Simulation summary

SrTi<sub>2</sub>O<sub>4</sub> [Cmcm, No. 63], in the unit cell of CaTi<sub>2</sub>O<sub>4</sub>
functional: PBEsol+DMFT
largest lasting magnetic moment of any d shell in the paramagnetic regime: 0.205 μB
largest equal-time local magnetic moment of any d shell: 1.337 μB
ratio of the quasiparticle effective mass to the band mass: 1.402

TiIr<sub>2</sub>Ga [Fm-3m, No. 225]
functional: AM05
DOS within ~0.2 eV of E<sub>F</sub>: 1.316 states/eV per atom
average electron speed at the Fermi level: 1.840 10⁵ m/s

Mg<sub>2</sub>Sc<sub>2</sub>Pt<sub>3</sub> [R-3m, No. 166], (0001) plane strained biaxially by +3%
functional: PBEsol
DOS within ~0.2 eV of E<sub>F</sub>: 0.565 states/eV per atom
strain energy: 20.31 meV atom⁻¹
avg. in-plane stress (+ = tension): 5.821 GPa

TaPtSe3Te [Cm], +2% biaxial strain in the (100) plane, other dimensions held
functional: r2SCAN+D3(BJ)
DOS within ~0.2 eV of E<sub>F</sub>: 0.554 states/eV per atom
strain energy: 7.856 meV atom⁻¹
avg. in-plane stress (+ = tension): 2.606 GPa

RbAlP [C2/m, No. 12], in the unit cell of RbInP
functional: MN12-SX
calculated band gap E<sub>g</sub>: 1.42 eV

KInF<sub>3</sub> [R3, No. 146]
functional: LDA
electron band mass: 0.72 m_0

RbAsCl<sub>4</sub> [C2, No. 5]
functional: SevenNet-l3i5 (machine-learned potential)
remark: doubtful: it relaxed to a cell whose proportions differ from the given one's by over 8%
V/N: 35.0 Å^3/atom

α-CF4 [C2/c], at 2 GPa
functional: r2SCAN+D3(BJ)
V/N: 10.9 Å^3/atom
experiment: CF4 (C2/c) at ambient pressure: volume 13.28 Å³/atom (diffraction)